Computed values

| Compound | Symmetry | System | Method | Remark | Computed smallest direct gap [eV] | expt. |
|---|---|---|---|---|---|---|
| zinc-blende GaAs | F-43m, No. 216 | - | hybrid DFT (HSE06) | - | 1.348 | band gap 1.42 eV (cubic, direct) |
| magnesium cadmium zinc selenide MgCdZn5Se7 | R3m, No. 160 | - | hybrid DFT (HSE06) | - | 2.114 | - |
| In2Cu2SO3 | Cm, No. 8 | - | evGW0@PBEsol | - | 1.464 | - |
| wurtsalt ZrZnN2 | - | at 2.5 gigapascals | CAM-B3LYP | - | 6.991 | - |
| CdZn3SSe2Te | P1, No. 1 | - | OFR2 | - | 1.142 | - |
| RbK3Na2As2 | P3m1 | - | hybrid DFT (HSE06) | - | 0.682 | - |
| cesium thallium zirconium fluoride CsTlZrF6 | P312, No. 149 | - | WC | - | 5.409 | - |
| monoclinic GaTe | C2/m, No. 12 | - | HSE06+D3(BJ) | - | 1.576 | band gap 1.69 eV (298 K) |
| Hg2Cd3Se3Te2 | Cm, No. 8 | - | HISS+SOC | - | 0.679 | - |
| indium gallium zinc oxide InGaZnO4 | R3m, No. 160 | - | vdW-DF-C09 | - | 1.164 | InGaZnO4 (R-3m): band gap 3.27 eV (powder, optical gap) |
| ordered Ge2.5Si0.5N4 | R-3m, No. 166 | - | M11-L | - | 2.457 | - |
| Bi2S2Te | C2/m, No. 12 | uniaxial strain ∥ [100]: -0.75% | rVV10 | doubtful: it relaxed to a cell whose proportions differ from the given one's by over 8% | 0.936 | - |
| AlB2N3 | Cm, No. 8 | (001) in-plane biaxial strain of -1% | hybrid DFT (HSE06) | - | 4.647 | - |
| r-BN | R3m, No. 160 | uniaxial strain ∥ [11-20]: +3%, transverse dimensions constant | TPSSh | - | 5.572 | BN (hexagonal (layered), P63/mmc): smallest direct gap 6.42 eV (film, 300 K, photocurrent excitation spectroscopy) |
| NaPS2 | C2/c, No. 15 | at the lattice parameters of NaAsS2 | DSH | - | 2.053 | - |
| SrTiF6 | R-3m | - | RS-DDH | - | 9.119 | - |